First-principles data

CHGNet 0.3.0 (machine-learned potential) run on Cu3Au-type Pt3Zn finished: compression modulus = 209 GPa
GGA-PBEsol run on Mo6CoCu (Pm-3) finished: a-axis lattice constant = 4.843 Å, ρ_calc = 10.20 g/cm^3, average nearest-neighbor distance = 2.483 Å
GGA-PBEsol run on In2N5Sc3 (C2/m, no. 12) finished: formation energy per atom = -1.16 eV/atom
PET-OMat-S (machine-learned potential) run on Co2Nb (P63/mmc, no. 194) finished: cell volume per atom = 12.7 Å^3/atom; vs experimental value: Co2Nb (Fd-3m): volume = 12.95 Å³/atom (diffraction)
PBE+D3(BJ) run on AlAs8B7 (Imm2, no. 44) finished: effective mass of electrons = 0.20 m_e
revPBE run on wurtzite BAs (P63mc) finished: calculated band gap = 1.17 eV; vs experimental value: BAs (F-43m): band gap = 1.8 eV (approximate value)
WC run on fluorite-type LuH2 (Fm-3m) (remark: without LO-TO splitting) finished: maximum zone-center phonon frequency (no LO-TO splitting) = 1237 1/cm; vs experimental value: highest zone-centre phonon = 1200 cm⁻¹ (powder, Raman spectroscopy)
GW (G₀W₀@PBEsol) run on epsilon-FeSi (P213), +1.6% uniaxial strain along [001] (remark: doubtful: the step to a band edge, which was taken from another method's bands, may not hold here) finished: calculated smallest direct gap = 0.164 eV; vs experimental value: unstrained FeSi (cubic FeSi (B20), P213): smallest direct gap = 0.07 eV (single crystal, 7 K, spectroscopic ellipsometry)
optB88-vdW run on W3MoSe8 (Pmm2), +3% biaxial strain in the (010) plane finished: hole conductivity effective mass (directional harmonic mean) = 0.757 m_e
r²SCAN run on K3O8Ta (I-42m, no. 121) finished: cell volume per atom = 15.0 Å^3/atom
GGA-PBE run on SeTi2 (P-3m1, no. 164) (remark: doubtful: it includes the strain energy of another functional's geometry) finished: formation energy per atom = -0.62 eV/atom
PET-OMat-S (machine-learned potential) run on Li2MgMnPd4 (R-3m, no. 166), biaxial ε_∥ = -2.4%, (0001) plane finished: cell volume per atom = 14.1 Å^3/atom